First-principles data

LDA gives t-LaNbO₄ (remark: doubtful: it includes the strain energy of another functional's geometry) a ΔHf of -3.4 eV/atom.
LDA predicts that the Cu₂O (111) surface (space group Pn3̄m, #224) (film 9.9 angstroms in thickness) has an ionization potential of 5.3 eV. In experiments on it, the ionisation energy is 5.78 eV ((111) face, 90 K, 6 eV laser photoemission).
GGA-PBEsol predicts that a film, in (110) orientation, of RhPd (approx. thickness: 8 Å, orientation: {100} (parent cubic basis), substitution: Fe for outermost Pd) has a WF of 4.9 eV.
GGA-PBEsol predicts that Cr₂WMoN₄ (space group P3m1, #156) has an electronic DOS in a window of about ±0.4 eV centered on the Fermi energy of 0.594 states/eV per atom.
vdW-DF-cx predicts that ScAlInN₃ (space group Cc, #9) has a mh* (harmonic average over directions) of 1.032 m0.
GGA-PBE predicts that silicon at the gallium position (Si_{Ga}) (site 1 of 2) in InGa₄AlP₆ (space group R3, #146) (1 out of 8) has a calculated width of the largest electronic gap close to EF of 1.222 eV and a calculated energy separation between the highest filled and lowest empty states of 0.000 eV.
GGA-PBE gives La₂Sn (space group P6₃/mmc, #194) an electronic DOS in a window of about ±0.2 eV centered on the Fermi energy of 1.753 states/eV per atom.
r2SCAN+D3(BJ) gives a (100) film of GaAlO3 (about 12 Å thick (on the ordered crystal's own axes)) a conduction band minimum below the vacuum level of 3.3 eV.
PET-OMat-S (machine-learned potential) gives a neutral Mg interstitial in RbMgH3 (space group Pm-3m) (40-atom cell, from the pure elements) an E_form of 4.5 eV.
r²SCAN predicts that a (010) film of InAlN2 (about 12 Å thick (on the ordered crystal's own axes), with Ga for the outermost In) has an ionization potential of 5.7 eV.
GGA-PBEsol predicts that Pb substituting for Ga in wurtzite GaAs (space group P63mc) (1 in 24) (remark: doubtful) has a substitutional energy of 1.7 eV.
GGA-PBE predicts that Ag substituting for Ca in CaIn2O4 (space group I41/amd) (1 in 4) (remark: doubtful: it includes the strain energy of another functional's geometry) has a substitutional energy of 6.7 eV.